First-principles data

phenakite-type BeF4Li2 by revPBE -> computed Eg 7.8 eV
cubic RhSb3 (Im-3) by PBE0 -> lattice constant a 9.247 Å; vs lab value: a = 9.226 Å (skutterudite)
tetragonal BaMn2P2 (I4/mmm) by optB88-vdW -> spin magnetic moment of Mn 2.87 μB; vs lab value: ordered moment 4.2 μB (ThCr2Si2-type tetragonal, powder, for Mn, neutron diffraction)
monoclinic LaO4P by vdW-DF2 -> lattice constant a 6.673 Å, unit-cell edge length b 7.224 Å, lattice constant c 8.462 Å, unit-cell angle β 126.46 degrees; vs lab value: a = 6.839, b = 7.075, c = 6.508 Å (monazite, P21/n setting, powder XRD, on the paper's own axes)